Calculated properties

Compound	Space group	System	Functional	Remark	Result	observed
Zn7S4Se3	R3m	-	r2SCAN+rVV10	-	theoretical largest gap near E_F 2.016 eV; theoretical ε(lowest unoccupied) − ε(highest occupied) 2.016 eV	-
SnGe3Si2N8	R-3m	-	DSH	-	theoretical largest gap near E_F 3.129 eV; theoretical ε(lowest unoccupied) − ε(highest occupied) 3.129 eV	-
triclinic CaGe2O5	-	Mn-for-Ge substitution (site 3 of 3), 1-in-8 replacement	LDA	doubtful	theoretical largest gap near E_F 0.530 eV	-
Cu2BaO2	I4_1/amd	Sr-for-Ba substitution, 1-in-6 replacement	r2SCAN+rVV10	-	theoretical largest gap near E_F 1.639 eV; theoretical ε(lowest unoccupied) − ε(highest occupied) 1.639 eV	-
Zn4MgTe5	I-4m2	Cd-for-Zn substitution (site 1 of 2), 1-in-12 replacement	r²SCAN	-	theoretical largest gap near E_F 1.880 eV; theoretical ε(lowest unoccupied) − ε(highest occupied) 1.880 eV	-
AlVO4	F-43m	-	HISS	-	theoretical largest gap near E_F 5.905 eV; theoretical ε(lowest unoccupied) − ε(highest occupied) 5.905 eV	-
KCs3S2	P-4m2	O-for-S substitution, 1-in-8 replacement	HSE06	-	theoretical largest gap near E_F 2.550 eV; theoretical ε(lowest unoccupied) − ε(highest occupied) 2.550 eV	-
InScO3	R3	H-for-O substitution (site 2 of 2), 1-in-24 replacement	HSE06	-	theoretical largest gap near E_F 3.145 eV; theoretical ε(lowest unoccupied) − ε(highest occupied) 1.083 eV; total spin magnetic moment of the cell 1 μ_B; largest atomic spin magnetic moment 0.177 μ_B	-
LiH3O2	C2/m	neutral O vacancy (4-fold site), 48-atom cell	LDA	-	theoretical largest gap near E_F 4.868 eV; theoretical ε(lowest unoccupied) − ε(highest occupied) 4.868 eV	-
BiVO4	C2	Sb substituting for Bi, 1 in 4	GGA-PBEsol	-	theoretical largest gap near E_F 2.630 eV; theoretical ε(lowest unoccupied) − ε(highest occupied) 2.630 eV	-
InGa6P7	P1	neutral Ga vacancy (site 2 of 3), 28-atom cell	GGA-PBEsol	-	theoretical largest gap near E_F 1.115 eV; theoretical ε(lowest unoccupied) − ε(highest occupied) 0.000 eV	-
inverse spinel magnesium orthotitanate	Imma	-	GGA-PBEsol	-	theoretical largest gap near E_F 2.682 eV; theoretical ε(lowest unoccupied) − ε(highest occupied) 2.682 eV	-
PoO2 (polonium dioxide)	Fm-3m	Te-for-Po substitution, 1-in-16 replacement	PBEsol+D3(BJ)	-	theoretical largest gap near E_F 1.347 eV; theoretical ε(lowest unoccupied) − ε(highest occupied) 1.347 eV	-
CuAlCl4	Pna21	Te substituting for Cl (site 1 of 4), 1 in 16	HSE06	-	theoretical largest gap near E_F 2.527 eV; theoretical ε(lowest unoccupied) − ε(highest occupied) 1.585 eV; total spin magnetic moment of the cell 1 μ_B; largest atomic spin magnetic moment 0.544 μ_B	undoped CuAlCl4 (P-42c): optical gap = 4.3 eV (powder, diffuse reflectance edge)
SrScCuTe3	Cmcm	-	r²SCAN	-	theoretical largest gap near E_F 0.516 eV; theoretical ε(lowest unoccupied) − ε(highest occupied) 0.516 eV	-
Zr2FePtSb2	I-42d	Ru substituting for Fe, 1 in 4	vdW-DF-cx+U	-	theoretical largest gap near E_F 0.987 eV; theoretical ε(lowest unoccupied) − ε(highest occupied) 0.987 eV	-
MgMn2SnO6	R3	N substituting for O (site 1 of 2), 1 in 24	r2SCAN+rVV10	-	theoretical largest gap near E_F 0.319 eV; theoretical ε(lowest unoccupied) − ε(highest occupied) 0.000 eV	-
SnAuAs	P1	neutral As on the Au site, 36 atoms per supercell	B3PW91	doubtful	theoretical largest gap near E_F 0.766 eV; theoretical ε(lowest unoccupied) − ε(highest occupied) 0.766 eV	-
ZrS3 (zirconium trisulfide)	P2_1/m	Mg-for-Zr substitution, 1-in-8 replacement	r2SCAN+D3(BJ)	-	theoretical largest gap near E_F 0.938 eV; theoretical ε(lowest unoccupied) − ε(highest occupied) 0.442 eV	undoped ZrS3 (ZrSe3 type, P21/m): optical gap = 2.2 eV (optical absorption)
BaHfS3 (barium hafnium sulfide)	R-3c	-	HSE06	-	theoretical largest gap near E_F 1.968 eV; theoretical ε(lowest unoccupied) − ε(highest occupied) 1.968 eV	-
Cd2ZnS2Te	P3m1	-	HSE03	-	theoretical largest gap near E_F 1.074 eV; theoretical ε(lowest unoccupied) − ε(highest occupied) 1.074 eV	-
AgCl (silver chloride)	R3m	Zn-for-Ag substitution (site 1 of 4), 1-in-16 replacement	LDA	-	theoretical largest gap near E_F 1.054 eV; theoretical ε(lowest unoccupied) − ε(highest occupied) 0.000 eV	undoped AgCl (rock salt, Fm-3m): band gap = 3.25 eV (indirect)
chalcopyrite copper aluminum ditelluride	-	Cr-for-Al substitution, 1-in-8 replacement	HSE06	-	theoretical largest gap near E_F 1.323 eV; theoretical ε(lowest unoccupied) − ε(highest occupied) 0.000 eV; total spin magnetic moment of the cell 3 μ_B; largest atomic spin magnetic moment 3.643 μ_B	undoped CuAlTe2 (I-42d): band gap = 2.06 eV (approximate)
Sn5S6Se4	P-3m1	neutral Se vacancy defect (site 2 of 2), 45 atoms per supercell	r2SCAN+D3(BJ)+SOC	-	theoretical largest gap near E_F 0.431 eV; theoretical ε(lowest unoccupied) − ε(highest occupied) 0.431 eV	undoped SnS1.2Se0.8 (alloy, P-3m1): band gap = 1.71 eV (300 K, piezoreflectance)
hexagonal lithium peroxide	P6_3/mmc	Ta-for-Li substitution (site 2 of 2), 1-in-16 replacement	GGA-PBEsol	doubtful: the moment doesn't fit the electron count, so bands are partly filled on this k-mesh	theoretical largest gap near E_F 2.877 eV; theoretical ε(lowest unoccupied) − ε(highest occupied) 0.000 eV	undoped LiO (P63/mmc): optical gap = 3.0 eV (powder, 295 K, UV/Vis diffuse reflectance)
RbB2NbO6	Pmn21	-	GGA-PBEsol	-	theoretical largest gap near E_F 3.258 eV; theoretical ε(lowest unoccupied) − ε(highest occupied) 3.258 eV	-
Cu3PS2Se2	Pmn2_1	Sb-for-Se substitution (site 1 of 2), 1-in-8 replacement	HSE06	-	theoretical largest gap near E_F 0.484 eV; theoretical ε(lowest unoccupied) − ε(highest occupied) 0.484 eV; total spin magnetic moment of the cell 1 μ_B; largest atomic spin magnetic moment 0.365 μ_B	-
Ge3N4	P31c	Ta substituting for Ge (site 2 of 2), 1 in 12	WC	-	theoretical largest gap near E_F 2.259 eV; theoretical ε(lowest unoccupied) − ε(highest occupied) 0.000 eV	-
NaMnO4 (sodium permanganate)	P2_1/c	neutral Na vacancy defect, 24 atoms per supercell	B3LYP	doubtful	theoretical largest gap near E_F 1.655 eV	-
In4Ca2O7N	P1	two solute atoms far from each other	PBE0	doubtful	theoretical largest gap near E_F 2.376 eV	-
SiGe5N8	Pm	neutral Si on the Ge site (site 5 of 5), 28 atoms per supercell	GW (G0W0@PBEsol)	-	theoretical largest gap near E_F 4.186 eV; theoretical ε(lowest unoccupied) − ε(highest occupied) 4.186 eV	-
Ga5NPAs3	Imm2	-	r2SCAN+D3(BJ)	-	theoretical largest gap near E_F 0.550 eV; theoretical ε(lowest unoccupied) − ε(highest occupied) 0.550 eV	-